2H-tantalum disulfide in P6₃/mmc by PBE+rVV10L => N(E) within ~0.2 eV of EF 0.751 states/eV per atom
ScB₂N₃ in C2/m by rev-vdW-DF2 => theoretical energy band gap 0.00 eV
gallium aluminum antimonide (GaAlSb₂) in P4̄m2 by DFT-PBE => theoretical energy band gap 0.35 eV
Na₅InSe₂S₂ in P2₁ by DFT-PBEsol => ΔEf -0.99 eV/atom
MgCd3Zn2Te6 in P3m1 by PBE0@PBE => theoretical energy band gap 2.44 eV
GeSe (germanium selenide), two-dimensional crystal, in-plane εxx = εyy = -1.5% by DFT-PBE => theoretical energy band gap 0.62 eV
platinum titanium silicide (Pt₆TiSi₂) in P6̄2m by PET-OMAD-S (machine-learned potential) => atomic volume 14.7 Å³/atom
NiFe in Cm, +2% biaxial strain in the (001) plane by PET-OMat-S (machine-learned potential) => strain energy per atom 5.828 meV per atom, direction-averaged in-plane stress σip (positive for tension) 4.010 GPa
barium calcium niobium oxide (BaCaNb₂O₆) in P4/mmm, biaxial ε∥ = -4.5%, (001) plane by DFT-PBEsol (remark: doubtful) => N(E) within ~0.2 eV of EF 0.236 states/eV per atom
orthorhombic tridymite (silica) in C222₁ by non-SCC DFTB (tight binding) => atomic volume 13.9 Å³/atom [experiment: volume 15.08 Å³/atom (diffraction)]
Ba2PbTiO6 in P4/mmm by MACE-MPA-0 (machine-learned potential) => softest optical mode frequency at q = 0 (negative if unstable) -303.0 cm⁻¹
cesium bismuth selenide (Cs₃Bi₇Se₁₂) in Cm, -1% uniaxial strain parallel to [100] by HSE06@PBE => theoretical energy band gap 1.03 eV
Ba₄Hf₃ZrO₁₀S₂ in P4mm, biaxial ε∥ = +2%, (001) plane by HSE06@PBE => theoretical lowest direct bandgap 3.476 eV
TaW₂CN₂ in Amm2 by DFT-r2SCAN => N(E) within ~0.2 eV of EF 0.340 states/eV per atom
BaC2 in P6/mmm by DFT-r2SCAN (remark: doubtful) => average nearest-neighbor distance 2.140 Å, lattice parameter along the a axis 3.006 Å, C-site bond length averaged over the 3 nearest neighbours 1.736 Å
hafnium zirconium tin sulfide (Hf₂Zr₂SnS₁₀) in P3̄m1, biaxial ε∥ = +0.75%, (0001) plane by PBE+D3(BJ) => lattice parameter along the a axis 3.655 Å, unit cell dimension c 28.63 Å, density 4.908 g/cc, average nearest-neighbor distance 2.560 Å, shortest bond length from Hf to its first coordination sphere 2.552 Å, maximum first-shell Hf–neighbour separation r_max 2.553 Å
RbInZr2O6 in I-42m by DFT (LDA) => ΔEf -2.91 eV/atom
W₃ReS₅Se₃ in P3m1 by r²SCAN+D3(BJ)-ATM => theoretical energy band gap 0.00 eV
Al₃B₅N₈ in C2 by revPBE (remark: doubtful: it includes the strain energy of another functional's geometry) => ΔEf -0.90 eV/atom
molybdenum tantalum selenide (MoTaSe₄) in P6̄m2 by PBE+D3(BJ) => atomic volume 20.5 Å³/atom
yttrium aluminum oxide (Y₃AlO₆) in R3 by MACE-MPA-0 (machine-learned potential) => arithmetic mean of the Voigt and Reuss shear moduli 68.28 GPa, Young's modulus (Voigt–Reuss–Hill average) 177.9 GPa, stiffness matrix element C11 277.1 GPa, stiffness matrix element C12 136.6 GPa, stiffness matrix element C13 92.49 GPa, stiffness matrix element C33 194.4 GPa
intermetallic ZrWMo in Imma by vdW-DF-C09 => atomic volume 18.1 Å³/atom
RbNbO₃ (rubidium niobate) in Pm, in the KNbO₃ lattice by DFT-PBEsol (remark: without LO-TO splitting) => highest-frequency Γ mode without LO–TO splitting 561 cm⁻¹
CsCl-type cobalt aluminide, under 12 GPa by PW91 => N(E) within ~0.2 eV of EF 0.377 states/eV per atom, average Fermi velocity 3.022 10⁵ m/s